We ran PW91 on half-Heusler TiNiGe in F-43m and found that its direction-averaged hole mass m$_{h}$ (harmonic mean) is 0.872 m_e, its shear modulus (VRH average) is 81.29 GPa, its Hill Young's modulus E$_{H}$ is 205.6 GPa, its C11 is 236.5 GPa and its C12 is 99.77 GPa.
When SmY in P6$_{3}$/mmc is calculated with PW91 (remark: not the ground state), the magnetic moment per atom is 3.31 μ_B/atom.
When CoNiSi$_{4}$ in R$\bar{3}$m (under biaxial strain of -2.4% in the (0001) plane, other dimensions fixed) is calculated with GFN1-xTB (tight binding), the E$_{strained}$ − E$_{unstrained}$ is 16.00 meV atom⁻¹ and the mean biaxial stress (tension positive) is -8.167 GPa.
When AuGa$_{2}$ in P4/mmm is calculated with PBE, the ΔE$_{f}$ is -0.14 eV/atom.
When Fe2Co4PbSi in R-3m (-0.5% biaxial strain in the (0001) plane) is calculated with PBE, the out-of-plane strain normal to (0001) is 0.679 %.
We ran PW91 on cubic perovskite NbO$_{3}$Sr (remark: doubtful) and found that its near-Fermi-level density of states (DOS, window half-width ≈ 0.2 eV) is 0.252 states/eV per atom.
When an isolated sheet of Bi$_{3}$S$_{2}$Sb$_{3}$SeTe$_{6}$ (in-plane strain: -0.8%, biaxial) is calculated with PBEsol, the E$_{strained}$ − E$_{unstrained}$ is 1.175 meV atom⁻¹ and the mean in-plane 2D stress (positive = tensile) is -0.660 N/m.
We ran PBEsol on Hf in Fm$\bar{3}$m and found that its theoretical band gap E$_{g}$ is 0.00 eV. In the lab, Hf (P63/mmc) shows a band gap of 0 eV (a metal, no gap).
We ran PET-MAD-S 1.6 (machine-learned potential) on HfS$_{4}$Sn in Cmmm (at a pressure of 1 GPa) and found that its atomic volume is 22.5 Å³ per atom.
We ran PBE on stannite Cu2MnSnS4 in I-42m (+1.5% uniaxial strain along [100], other dimensions held) and found that its magnetic moment per atom is 0.61 μ_B/atom. In experiments on unstrained Cu2MnSnS4 (I-42m), the saturation moment per atom is 0.5875 μB (in a saturating field, 1.4 K, vibrating-sample magnetometry).
When In6GaP2As5 in R3m is calculated with PBEsol, the atomic volume is 26.6 Å³ per atom.
When AsCCsLuSc in P4$_{2}$mc is calculated with PET-OMat-S (machine-learned potential), the K$_{0}$ is 27 GPa.
We ran r2SCAN on MgZn3S4 in Pm and found that its ΔE$_{f}$ is -1.14 eV/atom.
When Ti in P6/mmm (ε_[11$\bar{2}$0] = -0.5%, uniaxial) is calculated with GFN1-xTB (tight binding), the E$_{strained}$ − E$_{unstrained}$ is 0.103 meV atom⁻¹ and the tension-positive uniaxial stress is -0.825 GPa.
We ran GFN1-xTB (tight binding) on hexagonal-diamond Ge in P6$_{3}$/mmc (remark: without LO-TO splitting) and found that its ω$_{max}$(Γ) is 232 1/cm. In the lab, Ge (P63/mmc) shows a highest zone-centre phonon of 299 cm⁻¹ (4-layer polytype, powder, Raman).
When TiSn2S3Se3 in P3m1 (-2.4% uniaxial strain along [1-100], other dimensions held) is calculated with PBE+D3(BJ) (remark: doubtful: the cells may differ in a second way, such as a distortion that only some of them made, so their differences needn't come from the stated change), the mean nearest-neighbor separation is 2.549 Å, the minimum first-shell coordination distance d$_{min}$ of Ti is 2.429 Å and the maximum first-shell bond length around titanium is 2.630 Å.